First-principles data

When orthorhombic Ga1 Li1 S1 Se1 (I2$_1$2$_1$2$_1$) is calculated with LDA (remark: doubtful: it includes the strain energy of another functional's geometry), the energy of mixing from LiGaS2 and LiGaSe2 in the I-42d structure is 4.422 meV/atom.
When Ge-site vanadium in A15 Nb$_3$Ge (1-in-8 replacement) is calculated with SevenNet-l3i5 (machine-learned potential), the substitution energy is 1.01 eV.
We ran rVV10 on monoclinic Mg1 Mo1 O4 (C2/c) and found that its volume is 12.1 Å³ per atom. In the lab, Mg1 Mo1 O4 (C2/m) shows a volume of 13.23 Å³/atom (293 K, diffraction).
When cubic Ca1 H6 Mg1 Ru1 (F$\bar{4}$3m) is calculated with r²SCAN, the lattice constant a is 6.905 Å.
We ran r²SCAN+D3(BJ)-ATM on Ti-site Sb in trigonal Hf4 S10 Ti1 (P$\bar{3}$m1) (1-in-4 replacement) (remark: doubtful: the moment doesn't fit the electron count, so bands are partly filled on this k-mesh) and found that its net spin moment of the cell is 0.771 μB and its largest spin moment on one atom is 0.117 μB.
We ran GGA-PBEsol on Sr-site Ta in antiferrodistortive SrTiO$_3$ (1-in-8 replacement) (remark: doubtful) and found that its substitution energy is 5.60 eV.
We ran PET-MAD-S 1.6 (machine-learned potential) on a (010)-oriented orthorhombic Cd3 S2 Te1 surface (Fdd2) (19.2 Å slab) and found that its surface energy is 0.33 J/m².
We ran HSE on a (11$\bar{2}$0)-oriented trigonal Nb3 Sn2 V4 surface (P$\bar{3}$m1) (9.0 Å slab) and found that its work function is 4.21 eV.